Crystal	Symmetry	Case	measured	Theory	Remark	Result
HfPdCu	I4mm	-	-	DFT-PBEsol	-	elastic constant C13 121.2 GPa; elastic constant C33 310.4 GPa; elastic constant C44 68.16 GPa; Poisson's ratio (Hill average) 0.336
Nb₂VC	P6₃/mmc	-	-	r2SCAN-L	-	calculated band gap 0.00 eV
InGa3AsSb3	P3m1	on the lattice of InGa3PSb3	-	DFT-r2SCAN	-	mean distance to the nearest neighbour 2.592 Å; mean distance from the As site to its 4 nearest neighbours 2.545 Å
MoWCoAl6	P2	-	-	PET-OMat-S (machine-learned potential)	-	formation energy -0.18 eV per atom
V₆Zn₂N	P4/mmm	lattice fixed to that of Ni₆Zn₂N	-	DFT-PBEsol	-	density of states within about 0.2 eV of the Fermi level 0.740 states/eV per atom
Cs₂TaBr₆	Fm-3m	-	-	DFT-PBEsol	-	volume 33.4 Å³ per atom
AuSbO₂	C2/m	-	-	SevenNet-l3i5 (machine-learned potential)	-	bulk modulus 35 GPa
pyrochlore La₂Zr₂O₇	-	-1.2% equibiaxial strain in (111)	-	DFT-PBEsol	-	calculated band gap 3.85 eV
Fe₅Co₄Pt	P4/mmm	+1.2% uniaxial strain parallel to [001]	-	PET-OMat-S (machine-learned potential)	-	energy relative to the unstrained cell 0.561 meV/atom; uniaxial stress, positive in tension 1.295 GPa
Ag₃LaGa₂O₆	C2/m	+2% uniaxial deformation along [100], cell otherwise fixed	-	DFT-HSE06	-	mean distance to the nearest neighbour 2.075 Å; shortest distance from Ag to its first shell of neighbours 2.079 Å; longest distance from Ag to its first shell of neighbours 2.091 Å
TiV₃C₃	R3m	+3% equibiaxial strain in (0001)	-	DFT-PBEsol	-	volume 10.3 Å³ per atom
RbSrSb	P63/mmc	-	-	HSE12	-	calculated smallest direct gap 1.343 eV; hole mass (harmonic mean over directions) 0.182 m_e
La2PbZrO6	R3	-	-	SevenNet-0 (machine-learned potential)	without LO-TO splitting	highest zone-center phonon 580 cm⁻¹
V₃PtB₄	Pmmm	-	-	r2SCAN+rVV10	-	calculated band gap 0.00 eV
Mn2GaAl	P4/mmm	-	-	DFT (LDA)	doubtful: it includes the strain energy of another functional's geometry	formation energy -0.14 eV per atom
SnPtS₄	Imma	-	-	DFT-PBEsol	-	electron effective mass 0.44 electron masses
BeCdHgS₃	P3m1	-	-	LDA (VWN)	-	calculated band gap 0.65 eV
PbSe	R3m	-	PbSe (halite, Fm-3m): band gap 0.27 eV	DFT-r2SCAN	-	calculated band gap 1.58 eV
CS₂	Cmce	+1.5% equibiaxial strain in (010)	-	r2SCAN+D3(BJ)	-	energy relative to the unstrained cell 0.322 meV/atom; mean in-plane stress, positive in tension 0.124 GPa
C₄Cl₄S₃	P-1	-	-	CAM-B3LYP	-	calculated band gap 6.07 eV
La₃Ag₃Sb₄	I-43d	-	-	DFT-HSE06	-	calculated smallest direct gap 0.905 eV
Gd₂C	R-3m	-	saturation moment per atom 5.2 μB (anti-CdCl2-type layered rhombohedral, single crystal, 2 K, vibrating sample magnetometry)	DFT-PBEsol	-	magnetic moment 5.09 μB per atom
LaHfSbO₆	P312	-	-	SCAN	-	electron effective mass 0.54 electron masses
NbS2	P-6m2	-	-	r2SCAN+D3(BJ)	-	density of states within about 0.2 eV of the Fermi level 0.875 states/eV per atom; mean Fermi velocity 2.356 10⁵ m/s